DFT results

1. MoS2Se2W [P-6m2]: r2SCAN+D3(BJ) average volume per atom 19.2 Å³ per atom
2. AsNbP3W [Cm]: DFT (PBEsol) formation energy from the elements -0.55 eV/atom
3. rock-salt PbTe [Fm-3m]: B3LYP theoretical direct gap E_g,dir 1.518 eV; vs measured: smallest direct gap 0.32 eV (rocksalt, 300 K)
4. Au4InSn [C2], (001) biaxial strain, ε = -0.8%: PET-MAD-S 1.6 (machine-learned potential) (remark: doubtful) strain energy E_s 1.232 meV per atom, average in-plane stress (tensile positive) -1.077 GPa
5. CuPS2 [Pnma]: r2SCAN+rVV10 (remark: doubtful: it includes the strain energy of another functional's geometry) formation energy from the elements -0.22 eV/atom
6. In4YAl3N8 [Cm]: DFT (PBE) average volume per atom 14.1 Å³ per atom
7. Al2GaInSe6 [Cm]: HSE06@PBE theoretical bandgap 1.40 eV
8. Al4AsSb3 [Amm2]: PET-OMAD-S (machine-learned potential) modulus of rigidity (Hill average) 30.09 GPa, aggregate Young's modulus Y (VRH) 75.95 GPa
9. Be4Br3I5 [P1], (001) biaxial strain, ε = -0.5%: r2SCAN+D3(BJ) harmonic average of the effective mass of holes over crystal directions 2.741 m_0, strain energy E_s 0.106 meV per atom, average in-plane stress (tensile positive) -0.085 GPa
10. AlCo6Mo [P4/mmm]: PET-OMat-S (machine-learned potential) softest optical mode frequency at q = 0 (negative if unstable) 159.1 cm⁻¹
11. ClHNa2 [R-3m], (0001) biaxial strain, ε = -1.6%: DFT (PBEsol) theoretical bandgap 3.95 eV
12. Cd4PtRh [I4/mmm]: DFT (PBEsol) mass density 10.03 g/cm3, avg. NN distance r_NN 2.723 Å, a 6.469 Å, lattice parameter c 5.912 Å, mean bond length between the Pt site and its 10 nearest neighbours 2.770 Å
13. Mn2SSe [P3m1]: BLYP (remark: not the ground state) largest on-site spin moment 4.711 μB
14. As3Ga4Sb [Pmm2]: LAK theoretical bandgap 0.82 eV; vs measured: GaAs0.75Sb0.25 (alloy, F-43m): band gap 1.08 eV (film, 300 K, photoemission)
15. Ga4S3Se [P3m1], ε_biax = -2.4% in the (0001) plane, all other strains zero: PBE+D3(BJ) (remark: without LO-TO splitting) ω_max(Γ) 366 cm⁻¹
16. HfN5Nb4 [Immm]: PBE+SOC (remark: doubtful: it includes the strain energy of another functional's geometry) formation energy from the elements -1.35 eV/atom
17. Hf3Se8Ti [P-4m2]: AM05 (remark: doubtful: the gap is so narrow that the bands may be crossed or inverted) theoretical direct gap E_g,dir 0.028 eV
18. spinel cadmium gallate: PET-MAD-S 1.6 (machine-learned potential) average volume per atom 11.4 Å³ per atom
19. Al2Ga3InSb6 [Cm]: PET-MAD-S 1.6 (machine-learned potential) compression modulus 48 GPa
20. cubic SrZrO3 [Pm-3m]: MACE-MPA-0+D3(BJ) (machine-learned potential) longitudinal wave velocity of the polycrystalline aggregate 7.388 km s⁻¹, isotropic aggregate V_S 4.184 km s⁻¹, Debye temperature from elastic constants 567.4 K
21. cesium germanium bromide [Pm-3m], cell parameters taken from CsSnBr3: r2SCAN meta-GGA avg. NN distance r_NN 3.163 Å, mean bond length between the Ge site and its 6 nearest neighbours 2.921 Å
22. α-Bi2O3 [P21/c], +3% biaxial strain in the (010) plane, other dimensions held: CHGNet 0.3.0+D3(BJ) (machine-learned potential) (remark: doubtful: it relaxed to a cell whose proportions differ from the given one's by over 8%) strain energy E_s 11.62 meV per atom, average in-plane stress (tensile positive) 3.766 GPa
23. Al2GaInOS5 [P1], (001) biaxial strain, ε = -3%: DFT (PBEsol) a 7.086 Å, length of lattice vector b 7.525 Å, lattice parameter c 7.918 Å, mass density 3.824 g/cm3, avg. NN distance r_NN 2.141 Å, shortest In–neighbor distance in the first coordination shell 2.081 Å
24. Ge7Si5 [P3m1], (10-10) biaxial strain, ε = +1.5%: DFT (PBEsol) strain energy E_s 4.803 meV per atom, average in-plane stress (tensile positive) 2.458 GPa
25. LuO7Si2Y [C2], cell parameters taken from LuScSi2O7: HSE03 theoretical direct gap E_g,dir 6.597 eV
26. Hf2ZrGeS8 [R3m]: DFT (PBEsol) average volume per atom 18.4 Å³ per atom
27. AlGa2InO6 [R3]: DFT (PBEsol) a 5.085 Å, lattice parameter c 13.47 Å, mass density 6.230 g/cm3, avg. NN distance r_NN 1.934 Å
28. 3C-silicon carbide, (111) biaxial strain, ε = +1%: rSCAN average volume per atom 10.5 Å³ per atom; vs measured: unstrained SiC (F-43m): volume 10.35 Å³/atom (diffraction)
29. AlLiO8W2 [P2], ε_biax = -2.25% in the (100) plane, all other strains zero: DFT (PBE) strain energy E_s 12.85 meV per atom, average in-plane stress (tensile positive) -8.520 GPa
30. PbCdI4 [R-3m]: DFT-LDA average volume per atom 36.5 Å³ per atom
31. BaO6SrZr2 [Pmm2]: DFT (PBEsol) theoretical direct gap E_g,dir 3.456 eV
32. RuSi2 [Fm-3m]: DFT (PBEsol) (remark: doubtful) Fermi velocity averaged over the Fermi surface 5.618 10⁵ m/s